Calculated properties

Experimentally, BaFe2P2 (I4/mmm) has a volume of 18.35 Å³/atom (diffraction). BaFe2P2 (I4/mmm) was studied in PET-OMAD-S (machine-learned potential), where its volume per atom equals 17.3 Å³/atom.

GaAsS4 (I-4) (at 4.5 GPa) was studied in DFT-PBEsol, where its lowest q = 0 optical phonon frequency ν_opt (minus sign if imaginary) equals 90.10 1/cm, its ⟨ε∞⟩ equals 8.384, its direction-averaged n(0) equals 2.896 and its birefringence (ne − no) equals 0.150.

Within DFT-r2SCAN, potassium hexafluorotantalate (KTaF6) (Fm-3m, #225) is found to have a ΔEf of -3.50 eV per atom.

Within SevenNet-l3i5 (machine-learned potential), SrNiGa3 (I4mm, #107) is found to have an incompressibility of 60 GPa.

Within BLYP+U, lutetium niobate (LuNbO4) (Pban, #50) is found to have a calculated minimum direct band gap of 3.636 eV.

Ti2CrMn2Fe (C2/m, #12) (cell parameters taken from Zr2CrMn2Fe) was studied in MACE-MPA-0 (machine-learned potential) (remark: without LO-TO splitting), where its ω_max(Γ) equals 334 1/cm.

ZrRu2Si (Fm-3m, #225) (cell parameters taken from TiRu2Si) was studied in r²SCAN+SOC, where its calculated minimum direct band gap equals 0.612 eV.

Cu2HgSnTe4 (I-42m) was studied in DFT (LDA), where its volume per atom equals 29.1 Å³/atom.

KMg2Cd2As3 (R-3m) was studied in DFT-r2SCAN, where its volume per atom equals 25.6 Å³/atom.

Within rVV10, Zr2Sn2PtS10 (P-3m1) is found to have an incompressibility of 40 GPa.

Within DFT-r2SCAN, NbMo2C2 (R-3m, #166) is found to have a basal-plane ρe-ph at 300 K of 22.33 micro-ohm cm, a phonon contribution to the c-axis resistivity at 300 K of 35.58 micro-ohm cm, an electron-phonon mass enhancement parameter λ of 0.778 and an electronic mean free path at T = 300 K of 3.446 nm.

WNbFe (Imma) was studied in DFT-r2SCAN, where its density equals 12.16 g/cm3, its mean distance to the closest neighbouring atom equals 2.588 Å, its cell length a equals 5.126 Å, its lattice parameter b equals 5.137 Å, its c-axis length equals 6.897 Å and its mean distance between the tungsten site and the 16 closest atoms equals 2.997 Å.

Within HSEsol+SOC, Pb2BeSSe2 (Imm2, #44) is found to have a volume per atom of 22.7 Å³/atom.

Within DFT-r2SCAN, Pd2Si3 (P63/mmc, #194) is found to have a ΔEf of -0.27 eV per atom.

When BAs (F-43m) is measured, the bulk modulus is 148 GPa (zinc blende). Within PET-OMAD-S (machine-learned potential), cubic boron arsenide (F-43m, #216) is found to have an incompressibility of 134 GPa.

Within PET-MAD-S 1.6 (machine-learned potential), FrK2TaO4 (I-42m) is found to have a Hill-averaged shear modulus GH of 9.86 GPa, a Hill Young's modulus EH of 27.15 GPa, a C11 of 71.88 GPa, a C12 of 23.57 GPa, a C13 of 28.16 GPa and a C33 of 39.57 GPa.

Within DFT-PBEsol, ZnGa2Te2Se2 (C2) is found to have a volume per atom of 26.7 Å³/atom.

CsRbGeCl4 (I4mm, #107) (-1% [110] uniaxial strain) was studied in DFT (LDA) (remark: without LO-TO splitting), where its ω_max(Γ) equals 213 1/cm.

Within DFT-r2SCAN, InAl2GaAsBi3 (Pm, #6) is found to have a mean distance between the bismuth site and the 4 closest atoms of 2.770 Å.

Within SevenNet-l3i5 (machine-learned potential), SnSiGe2 (R3m) (+3% biaxial strain in the (0001) plane, other dimensions held) is found to have a strain-induced change in total energy of 19.72 meV per atom and an average in-plane stress (tensile positive) of 3.899 GPa.

Within DFT-r2SCAN, Pb2Si (P3m1) is found to have a volume per atom of 33.7 Å³/atom.

RbK2ScCl6 (R-3) (+1.5% uniaxial strain along [11-20], other dimensions held) was studied in r²SCAN+D3(BJ) (remark: without LO-TO splitting), where its ω_max(Γ) equals 286 1/cm.

Rb3Tl2InO6 (C2/m, #12) was studied in DFT-PBEsol, where its θD from elastic constants equals 289.6 K.

Within DFT-PBEsol, Ba2PtO4 (Pbam, #55) is found to have a ΔEf of -1.81 eV per atom.

antimony selenobromide (SbSeBr) (P21/m, #11) was studied in r²SCAN+D3(BJ), where its ΔEf equals -0.55 eV per atom.

Within DFT-PBEsol, InGa2N2As (Imm2) (remark: without LO-TO splitting) is found to have an ω_max(Γ) of 644 1/cm.

Within HSE06+BSE, CuGaC4N4 (P-43m, #215) (+0.75% [111] uniaxial strain) is found to have an exciton binding energy (lowest direct state) of 1.718 eV, an E_opt (first bright exciton) of 3.150 eV and an index of refraction at 589 nm (excitons included) of 1.888.

Within HSE06+D3, stibnite-type bismuth sulfide (+1.2% shear deformation between [010] and [100]) is found to have a mean distance to the closest neighbouring atom of 2.626 Å, a smallest first-neighbour distance of sulfur of 2.584 Å and a longest S bond length in the first coordination shell of 3.032 Å.

Mg2Cd3SSe4 (R3m, #160) was studied in DFT-PBEsol, where its lowest q = 0 optical phonon frequency ν_opt (minus sign if imaginary) equals 24.76 1/cm.

Within DFT-HSE06, Y3NiAg2 (P4/mmm, #123) is found to have a ΔEf of -0.34 eV per atom.

Within TASK, NaTlSeS2 (Cc) is found to have a directionally averaged hole effective mass (harmonic mean) of 1.415 mₑ.

Within PBEsol+D3(BJ), Li2CdCl2Br2 (Cmmm, #65) is found to have a lowest q = 0 optical phonon frequency ν_opt (minus sign if imaginary) of 78.15 1/cm.